First-principles data

Task: estimate the PBEsol+SOC result for trigonal Lu2ScMg9 (P-3m1) (on the lattice of Lu2ScTl9).
Answer: D(E) averaged from about 0.4 eV below to about 0.4 eV above EF 0.851 states/eV per atom

Q: What does Buckingham (force field) give for rutile TiO2 (P42/mnm) (at 3 GPa)?
A: The volume is 10.0 A^3/atom.
In experiments on TiO2 (P42/mnm) at ambient pressure, the volume is 10.40 Å³/atom (diffraction).

Q: What does PBE give for trigonal ScInN2 (P3m1)?
A: The theoretical bandgap is 1.37 eV.

Task: estimate the PBEsol result for trigonal NiZnGe2 (P-3m1).
Answer: formation enthalpy -0.16 eV atom⁻¹

Task: estimate the PBE+U result for Gd2MnNiO6 double perovskite.
Answer: lattice constant a 5.345 angstrom, b-axis lattice constant 5.611 angstrom, lattice parameter c 9.310 angstrom and cell angle beta (conventional cell) 124.8 degrees
In experiments on it, a = 5.292, c = 9.222 Å (295 K, powder X-ray Rietveld, on the paper's own axes).

Task: estimate the PBE result for trigonal CaCd2ZnO4 (P3m1).
Answer: electron effective mass m* 0.15 m₀

Task: estimate the PBE+D3(BJ) result for hexagonal WVS4 (P-6m2) (-1% uniaxial strain along [1-100]).
Answer: D(E) averaged from about 0.2 eV below to about 0.2 eV above EF 0.312 states/eV per atom, near-EF spin polarization -33.98 %, maximum site-projected spin moment 0.676 μB, energy relative to the unstrained structure 1.186 meV per atom and uniaxial stress σ (positive in tension) -2.118 GPa

Q: What does r2SCAN give for ilmenite-type MnGeO3 (R-3) (at 10 GPa)?
A: The hole effective mass mh* harmonically averaged over directions is 2.571 m₀ and the maximum site-projected spin moment is 4.484 μB.
As measured, MnGeO3 (R-3) has an ordered moment of 4.6 μB (for Mn, at 4.2 K, by neutron diffraction, on a powder).